| formula | space group | functional | density [g/cm³] | mean distance to the nearest neighbour [Å] | lattice constant a [Å] | lattice constant b [Å] | lattice constant c [Å] | β of the conventional cell [°] | experiment |
|---|---|---|---|---|---|---|---|---|---|
| Fe3S4 | C2/m, no. 12 | r²SCAN | 4.998 | 2.252 | 11.76 | 3.285 | 5.706 | 116.9 | b = 3.42 Å (X-ray diffraction, on the paper's own axes); Fe3S4 (greigite, Fd-3m): density 4.05 g/cm³ (given as specific gravity) |